SevenNet-l3i5 (machine-learned potential) predicts that SrGeP2O8 (C2/m) ((001) in-plane biaxial strain of -1.2%) has a volume of 12.5 Å³/atom. As measured, unstrained SrGeP2O8 (C2/c) has a volume of 12.17 Å³/atom (293 K, diffraction). MACE-MPA-0 (machine-learned potential) gives Cu8FeCo (Cmmm) a volume of 11.9 Å³/atom. PET-OMat-S (machine-learned potential) gives CoPt3Ni3 (Imm2) a volume of 13.1 Å³/atom. SevenNet-l3i5 (machine-learned potential) gives V5Ge (Cmmm) a volume of 13.6 Å³/atom.